When Zr2Ni21B6 (Fm-3m) is measured, a = 10.628 Å (diffraction). GGA-PBE gives cubic Zr2Ni21B6 (Fm-3m, No. 225) a lattice constant a of 10.58 Å. DFT-LDA predicts that MnI2 (P4/mmm) (remark: not the ground state) has a net magnetic moment of 1.61 μB per atom. Experimentally, unstrained GeSe2 (P21/c) has a band gap of 2.5 eV (crystalline). HSE gives tetragonal GeSe2 (P4_2/nmc, No. 137) (lattice parameters set to GeS2 values) a calculated smallest direct gap of 1.436 eV. r²SCAN gives orthorhombic PbBiFeTiO6 (Imm2, No. 44) (-0.5% biaxial strain parallel to (100)) a mean electron effective mass of 1.59 electron masses.